C10H14B2Cl4N2O4Pd (P-1): calculated and measured properties

Volume: calculated: r2SCAN+rVV10 11 Å³/atom | measured: 11.42 Å³/atom (100 K, diffraction)